Calculated properties

| Crystal | Symmetry | Case | Method | Remark | Calculated band-gap energy [eV] | experimental value |
|---|---|---|---|---|---|---|
| KAlF4 (potassium aluminium tetrafluoride) | - | slab cut parallel to the (100) plane, ~7 Å thick, indexed on the ordered crystal's axes, outermost F replaced by H | HSEsol | - | 6.96 | - |
| Al2CS | R3m | (11-20) surface, 6.9 Å film | hybrid DFT (HSE06) | - | 1.91 | - |
| Al2BP3 | I-4m2 | - | HSE06@PBE | - | 1.62 | - |
| As2Se3 (diarsenic triselenide) | C2/m | 2D sheet, 2 layers thick | HSE03 | doubtful: the step to a band edge, which was taken from another method's bands, may not hold here | 1.12 | bulk As2Se3 (amorphous): optical gap = 1.8 eV (bulk glass) |
| FeSe | - | (10-10) film, about 10 Å thick, with Te for the outermost Se | DFT (PBEsol) | - | 0.00 | - |
| Hf3TaS3Se5 | Pm | - | DFT (LDA) | - | 0.00 | - |
| MgZn(100) | Pmmn | 6.2-Å-thick slab | DFT (PBEsol) | - | 0.00 | bulk MgZn (phase not stated): band gap = 0 eV (metallic, no gap) |
| CoNi4Si10(001) | C2/m | 8.1-Å-thick slab | vdW-DF2 | - | 0.00 | - |
| Sc2InN3 | P21/m | (100) surface, 11.1 Å film | DFT (PBEsol) | - | 0.00 | - |
| PbSnBr4 | - | 2D sheet | rSCAN | - | 2.52 | - |
| MgHgS2 | P-4m2 | - | GW (G0W0@PBE) | - | 1.91 | - |
| ZrSnS4 | P2/m | 2D sheet, thickness 1 layer | PBE+D3(BJ) | - | 0.30 | - |
| In2GaN3 | P3m1 | (11-20) surface, 6.8 Å film | hybrid DFT (HSE06) | - | 1.65 | - |
| tetragonal hafnium(IV) oxide(100) | - | 3.5-Å-thick slab | HSE06@PBE | - | 5.57 | bulk HfO2 (monoclinic, P21/c): band gap = 5.7 eV |
| Hf2Ni2Al(100) | P4/mbm | 7.0-Å-thick slab | DFT (PBE) | - | 0.00 | - |
| ZrTiO4 (zirconium titanate) | P2_1 | (001) surface, 5.1-Å-thick slab | DFT (PBEsol) | - | 2.65 | bulk ZrTiO4 (alloy, Pbcn): band gap = 3.65 eV (diffuse reflectance at room temperature) |
| CdTe | - | (110) film, about 9 Å thick | PBEsol+D3(BJ) | - | 1.39 | - |
| CaHfO2Te(100) | I4mm | 3.8-Å-thick slab | DFT (PBE) | - | 1.64 | - |
| TiWO4 | I-4m2 | - | r2SCAN+SOC | - | 0.00 | - |
| In (indium metal) | I4/mmm | (001) surface, 9.1-Å-thick slab | DFT (PBE) | - | 0.00 | bulk In (I4/mmm): band gap = 0 eV (a metal, no gap) |
| CuAu-type MgIn | - | - | WC | - | 0.00 | - |
| SnGe3S2Se6 | - | sheet | hybrid DFT (HSE06) | - | 0.73 | - |
| Ta3Ge2Si4 | C222 | - | DFT (LDA) | - | 0.00 | - |
| alpha-caesium chloride | Pm-3m | - | PBE0 | - | 7.41 | band gap = 8.3 eV |